Computed values

With HSE06, we obtain for diindium triselenide in No. 8 a computed band gap of 1.23 eV. When In2Se3 (alpha, 3R rhombohedral, R3m) is measured, the band gap is 1.42 eV (single crystal, UV-vis absorption). Calculations on the (010) surface of wurtzite-derived Zn2SbN3 in Cmc21 with r2SCAN yield a surface energy of 1.34 J/m2. With r2SCAN+rVV10, we obtain for InAs in Pnnm a formation energy of -0.29 eV/atom. When InAs (F-43m) is measured, the formation enthalpy is -56.8 kJ/mol, or -0.294 eV/atom (298 K). With r2SCAN, we obtain for ZrTaIr₂GeSb in No. 115 a density of 12.09 g/cm³ and a cohesive energy of 6.58 eV/atom.